Simulation summary

Ca4Ag4Bi3Sb [I4mm]
functional: GGA-PBEsol
remark: without LO-TO splitting
highest-frequency Γ mode without LO–TO splitting: 175 cm^-1

selenium (Se) [C2/c], 2 GPa
functional: rev-vdW-DF2
a-axis lattice constant: 13.41 Å
length of lattice vector b: 9.815 Å
c-axis lattice parameter: 8.933 Å
density ρ: 5.037 g/cm³
average nearest-neighbour interatomic distance: 2.373 Å
minimum distance from Se to its nearest neighbors: 2.365 Å
experiment: Se (phase not stated) at ambient pressure: density = 4.79 g/cm³ (one of several solid forms)

Ca2PbBr6 [P-31m]
functional: rev-vdW-DF2
atomic volume: 33.3 Å^3/atom

Al3In3P4As2 [P3m1]
functional: GFN1-xTB (tight binding)
atomic volume: 23.7 Å^3/atom

CoCr2Ge [P4/mmm]
functional: MACE-MPA-0 (machine-learned potential)
remark: without LO-TO splitting
highest-frequency Γ mode without LO–TO splitting: 211 cm^-1

Cr2WV2 [R-3m]
functional: RPA@r2SCAN
ΔH_f: -0.04 eV/atom

ordered Hg0.2Mg0.4Zn0.4Se0.2Te0.8 [Cm], under biaxial strain of +2% in the (010) plane
functional: GGA-PBEsol
atomic volume: 30.8 Å^3/atom

GePb5C5Sn [Pmm2]
functional: r2SCAN+rVV10
remark: doubtful
refractive index at 589 nm: 3.308

Co3Ir3W2 [P-6m2]
functional: mTASK
net magnetic moment μ: 0.50 μB/atom

SnPdCuAg [Pmmm]
functional: GGA-PBEsol
density of states within about 0.2 eV of the Fermi energy: 0.367 states/eV per atom
average v_F: 8.805 10⁵ m/s

Cd3BN3 [P4/mmm]
functional: WC
ΔH_f: 0.01 eV/atom

FeCaOTe [P21/m], (001)-plane biaxial strain: +2%, cell clamped out of plane
functional: r²SCAN
largest atomic spin magnetic moment: 3.423 μB
E_strained − E_unstrained: 6.071 meV/atom
⟨σ_∥⟩ (tension positive): 2.379 GPa

ordered Zr0.5Ti0.5Ir3 [Fm-3m], uniaxial strain ∥ [001]: +0.8%
functional: GGA-PBEsol
atomic volume: 14.7 Å^3/atom

Mn3NbHf2 [R-3m]
functional: r²SCAN
bulk modulus B_0: 121 GPa

Ta2YLaO8 [C2], under biaxial strain of +2% in the (001) plane
functional: GGA-PBEsol
atomic volume: 13.1 Å^3/atom

MgMnTeO6 [P312], at 2 GPa
functional: GGA-PBEsol
remark: not the ground state
ΔV/V_0: -1.566 %

CoIr2W [Amm2]
functional: GGA-PBEsol
density of states within about 0.2 eV of the Fermi energy: 0.674 states/eV per atom
DOS spin polarization near E_F: 3.85 %
largest atomic spin magnetic moment: 0.482 μB
energy per atom referenced to the Cmcm structure: 11.41 meV/atom

Al4GaBP6 [Cm], uniaxial strain ∥ [010]: +3%
functional: r²SCAN
m_e*: 0.38 m₀

tin disulfide (SnS2) [R-3m], 4 GPa
functional: rev-vdW-DF2
atomic volume: 20.9 Å^3/atom

Cd3Be2SSe4 [I-4m2], constrained to the Be2Zn3SSe4 lattice
functional: GGA-PBEsol
hole effective mass (harmonic mean over directions): 0.287 m₀

Ni9Fe2As [P4/mmm], 2.5 GPa
functional: GGA-PBEsol
atomic volume: 10.7 Å^3/atom

InNi4Au [Cmmm]
functional: r2SCAN+rVV10
ΔH_f: 0.02 eV/atom

Rn [Im-3m], 1.5 GPa
functional: HSE06+BSE
n(589 nm) with excitonic effects: 1.909

Zr5HfC6 [C2/m]
functional: r²SCAN
ΔH_f: -1.09 eV/atom

BaYLiSSe2 [Cmcm]
functional: SevenNet-l3i5+D3(BJ) (machine-learned potential)
wavenumber of the lowest-lying optical phonon at the Brillouin zone centre (negative if imaginary): 58.17 cm^-1

ZnCaBaSe3 [P1], ordered, space group P1, 67% unlike pairs
functional: GGA-PBEsol
ΔH_f: -1.50 eV/atom

α-CF4 [C2/c]
functional: r2SCAN+D3(BJ)
atomic volume: 12.6 Å^3/atom
experiment: volume = 13.28 Å³/atom (diffraction)

ordered Si0.5Ge0.5O2 [I-4]
functional: rigid-ion Morse (force field)
remark: doubtful
shear modulus (VRH average): 41.06 GPa
E_VRH: 110.9 GPa
elastic modulus C11: 152.5 GPa
elastic modulus C12: 108.9 GPa
elastic modulus C44: 62.67 GPa
Poisson's ratio ν_H in the Hill approximation: 0.350

perovskite yttrium scandate
functional: HSE12s
calculated band gap: 6.69 eV
experiment: YScO3 (phase not stated): band gap = 5.8 eV (film, co-sputtered on Ge)

CH4N2Se [Pmc21]
functional: rVV10
atomic volume: 11.8 Å^3/atom

Ga2Al6P6BiSb [Cm], at 0.5 GPa
functional: GGA-PBEsol
atomic volume: 22.4 Å^3/atom

Co3Al2Si [P4/mmm], spins ferromagnetic
functional: mBEEF
remark: doubtful: it includes the strain energy of another functional's geometry
ΔH_f: -0.66 eV/atom